formula; symmetry; case; method; remark; result; observed
ZrTaWSi6; P2; -; PET-MAD-S 1.6 (machine-learned potential); -; average volume per atom 14.6 Å³/atom; -
InAlO3; R3c, No. 161; -; PBEsol; -; formation energy -2.36 eV/atom; -
LiAg3; I4/mmm, No. 139; +0.5% isotropic strain within the (001) plane; SevenNet-0 (machine-learned potential); -; average volume per atom 17.4 Å³/atom; -
Sr2HfTaO6; P4/mcc, No. 124; -; MACE-MPA-0 (machine-learned potential); -; wavenumber of the lowest-lying optical phonon at the Brillouin zone centre (negative if imaginary) -52.72 cm-1; -
Pt3PdGe2Si2; Pm; -; PBEsol; -; average volume per atom 15.4 Å³/atom; -
zincblende cadmium telluride; F-43m, No. 216; [001] axis strained uniaxially by -0.8%; Stillinger-Weber (force field); -; "strain-induced change in total energy 0.222 meV atom⁻¹; applied uniaxial stress (σ > 0 for tension) -0.257 GPa"; -
PtAg3; Pm-3m, No. 221; -; PET-OMat-S (machine-learned potential); -; average volume per atom 17.0 Å³/atom; -
lanthanum yttrium oxide; P3m1, No. 156; -; GW (G0W0@PBE); -; calculated energy band gap 5.68 eV; -
potassium strontium vanadate; Pnma, No. 62; +1.5% isotropic strain within the (100) plane; PBE; -; "lattice constant a 7.475 Å; cell length b 6.018 Å; length of lattice vector c 10.23 Å; density ρ 3.488 g cm⁻³; ⟨dNN⟩ 1.969 Å; distance from strontium to the closest atom in its first coordination shell 2.606 Å"; KSrVO4 (Pnma): a = 7.4, b = 5.812, c = 9.961 Å (diffraction, on the paper's own axes)
rhombohedral bismuth ferrite; R3c, No. 161; -; LDA; not the ground state; "density of states N(E) averaged over approximately EF ± 0.2 eV 0.779 states/eV per atom; spin polarization P close to the Fermi level -55.30 %; highest spin moment of any atom 3.330 Bohr magnetons"; ordered moment 3.9 μB (for Fe, give or take 0.2, including the spin that spreads onto neighbouring oxygen, at 5 K, by inelastic neutron scattering, on a single crystal)
InCo3BiS2; R-3m; +3% biaxial strain in the (0001) plane; PBEsol; -; "density of states N(E) averaged over approximately EF ± 0.2 eV 0.506 states/eV per atom; spin polarization P close to the Fermi level 25.40 %; highest spin moment of any atom 0.310 Bohr magnetons; strain-induced change in total energy 17.36 meV atom⁻¹; mean biaxial stress (tension positive) 5.700 GPa"; -
cubic perovskite potassium cadmium fluoride; -; 12 GPa; GW (G0W0@PBE); -; calculated direct band gap 9.016 eV; -